Within HSE06@PBE, Ge₂SeSnTe₂ in No. 8 is found to have a calculated electronic band gap of 0.51 eV.

Within PBE, ordered Hf₀.₈Ti₀.₂O₂ in No. 12 (remark: doubtful) is found to have an effective mass of electrons of 2.66 m_e.

Co₂FePt in No. 25 was studied in MACE-MPA-0 (machine-learned potential), where its volume per atom equals 12.7 A^3/atom.

Within PBEsol, ordered TiTa₀.₅Nb₀.₅SiGe in No. 25 (under biaxial strain of +2% in the (010) plane, other dimensions fixed) is found to have a Fermi-level density of states of 0.518 states/eV per atom.

Within PET-OMat-S (machine-learned potential), cubic BaSi₂ in No. 213 is found to have a volume per atom of 25.9 A^3/atom. In experiments on BaSi2 (P-3m1), the volume is 25.20 Å³/atom (diffraction).

CoFe₂Pd in No. 123 (uniaxial strain ∥ [100]: +1.6%) was studied in AM05, where its electronic DOS in a window of about ±0.2 eV centered on the Fermi energy equals 0.746 states/eV per atom, its ⟨vF⟩ equals 3.248 10⁵ m/s, its spin polarization ratio near the Fermi energy equals -60.59 % and its max. atomic spin moment ms equals 2.851 μB.

Within PBE, AgCu₂Sn in No. 225 ((111) in-plane biaxial strain of +1.5%) is found to have an electronic DOS in a window of about ±0.2 eV centered on the Fermi energy of 0.232 states/eV per atom, a ⟨vF⟩ of 11.40 10⁵ m/s, an E_strained − E_unstrained of 3.699 meV atom⁻¹ and an average in-plane normal stress (+ tensile, − compressive) of 2.477 GPa.

Within r2SCAN, Ag₉AuInSn in No. 99 (uniaxial strain ∥ [001]: +1%) is found to have an electronic DOS in a window of about ±0.4 eV centered on the Fermi energy of 0.282 states/eV per atom, an E_strained − E_unstrained of 0.489 meV atom⁻¹ and a uniaxial stress (tension positive) of 0.551 GPa.

Within PET-MAD-S 1.6+D3(BJ) (machine-learned potential), ordered HfS₀.₅Se₁.₅ in No. 156 is found to have a G_VRH of 21.65 GPa, a polycrystalline Young's modulus (Hill) of 53.89 GPa, an elastic constant C11 of 123.8 GPa, an elastic constant C12 of 24.72 GPa, an elastic constant C13 of 11.01 GPa and an elastic constant C33 of 35.21 GPa.

Within MACE-MPA-0 (machine-learned potential), NbO₁₀Ta₂V in No. 6 is found to have a volume per atom of 13.9 A^3/atom.

ordered Sn₀.₂₅Ge₀.₇₅ in No. 164 was studied in r2SCAN, where its volume per atom equals 25.8 A^3/atom.

AlIn₂N₄Y in No. 139 was studied in PBE, where its G_VRH equals 105.9 GPa, its polycrystalline Young's modulus (Hill) equals 262.1 GPa, its elastic constant C11 equals 249.7 GPa, its elastic constant C12 equals 95.84 GPa, its elastic constant C13 equals 122.6 GPa and its elastic constant C33 equals 339.7 GPa.

Within PW91, rock-salt HfN in No. 225 is found to have an electronic DOS in a window of about ±0.2 eV centered on the Fermi energy of 0.311 states/eV per atom, a ⟨vF⟩ of 10.69 10⁵ m/s, a G_VRH of 158.5 GPa, a polycrystalline Young's modulus (Hill) of 398.2 GPa, an elastic constant C11 of 591.8 GPa and an elastic constant C12 of 112.5 GPa. Measurements on it find a shear modulus of 141 GPa (isotropic average), a Young's modulus of 420 GPa (ceramic, 298 K, stoichiometric, porosity unknown), a C11 of 679 GPa (295 K, neutron scattering) and a C12 of 119 GPa (rock salt).

Within HSE06@PBE, SrGaGeH in P3m1 (+2% biaxial strain in the (10-10) plane, other dimensions held) is found to have a calculated electronic band gap of 0.66 eV.

Within MACE-MPA-0+D3(BJ) (machine-learned potential), Cu₂GaO₄Sc in No. 164 (at 6 GPa) is found to have a volume per atom of 11.6 A^3/atom.

Within PBE, AgBr₂Cu in No. 160 is found to have an effective mass of electrons of 0.14 m_e.

Within rev-vdW-DF2, a 2D sheet of BN (in-plane strain: +3%, biaxial) is found to have a VBM depth below vacuum of 6.08 eV.

ordered TiSi₀.₅Ge₀.₅ in No. 47 ((001) in-plane biaxial strain of -0.5%) was studied in LDA, where its volume per atom equals 14.5 A^3/atom.

Be₂C₂TaV in No. 187 was studied in PBE, where its electronic DOS in a window of about ±0.2 eV centered on the Fermi energy equals 0.492 states/eV per atom.

4H-Ge in No. 194 ((101̄0) in-plane biaxial strain of -1.5%) was studied in GFN1-xTB (tight binding), where its wavenumber of the lowest-lying optical phonon at the Brillouin zone centre (negative if imaginary) equals 40.03 cm-1.

ordered SrZr₀.₅Ti₀.₅O₃ in No. 38 (at 2 GPa) was studied in PBEsol, where its calculated minimum direct energy gap equals 2.972 eV.

Within SCAN, Al6MoO12 in R-3 (+2.25% shear strain between [11-20] and [1-100]) (remark: doubtful) is found to have a mh* (harmonic average over directions) of 1.011 m_e.

ordered Ga₀.₅Al₀.₅As₀.₂₅Sb₀.₇₅ in No. 6 was studied in MACE-MPA-0 (machine-learned potential), where its G_VRH equals 26.72 GPa, its polycrystalline Young's modulus (Hill) equals 68.64 GPa, its νH equals 0.284, its Vickers hardness HV from an empirical formula equals 4.035 GPa, its polycrystalline longitudinal elastic wave velocity vl equals 4.371 km/s and its polycrystalline transverse sound velocity equals 2.399 km/s.

Within PET-OMat-S (machine-learned potential), a sheet of InSe (+1% biaxial strain in its plane) is found to have a wavenumber of the lowest-lying optical phonon at the Brillouin zone centre (negative if imaginary) of 34.67 cm-1.